| crystal | symmetry | functional | result | measured |
|---|---|---|---|---|
| cubic K2SiF6 | Fm-3m | vdW-DF-cx | volume 14.9 Å^3/atom | volume 14.47 Å³/atom (diffraction) |
| Tl3WO3F3 | R3, #146 | r2SCAN | crystal density 8.11 g/cm^3; E_compound − E_competing phases -12 meV per atom; cohesive energy (E_coh) 4.62 eV atom⁻¹ | - |